r2SCAN meta-GGA gives CsNiSO4 [Pnma] a net magnetic moment of 0.14 μB/atom.
revPBE predicts that SrCaRh3O8 [R3m] has a net magnetic moment of 0.06 μB/atom.
PW91 gives CsKCrF6 [F-43m] (same cell size and shape as CsKMoF6) a net magnetic moment of 0.22 μB/atom.
As measured, LaCrGe3 (P63/mmc) has a saturation moment per atom of 0.25 μB (hexagonal). r2SCAN meta-GGA predicts that LaCrGe3 [P6_3/mmc] has a net magnetic moment of 0.37 μB/atom.
r2SCAN meta-GGA predicts that Fe3Pt4Ni5 [Pmmm] (under uniaxial strain of +2.4% in the [001] direction) has a net magnetic moment of 1.28 μB/atom.
DFT (PBE) gives Co4Al3Fe [Im-3m] a net magnetic moment of 0.62 μB/atom.
PBE+U predicts that monoclinic Li2MnO3 (under uniaxial strain of +1.6% in the [010] direction) has a net magnetic moment of 0.00 μB/atom.
PBE+D3(BJ) gives β-titanium trichloride a net magnetic moment of 0.04 μB/atom.
HSE06 hybrid DFT gives Ba2NiCrO6 [P4/mmm] a net magnetic moment of 0.21 μB/atom.
LAK predicts that FeCoB [Amm2] has a net magnetic moment of 1.43 μB/atom.
DFT (PBEsol) predicts that Hf2TiCrN4 [P2/m] has a net magnetic moment of 0.00 μB/atom.
PBE+U predicts that K2CuV2O7 [P-42_1m] has a net magnetic moment of 0.08 μB/atom.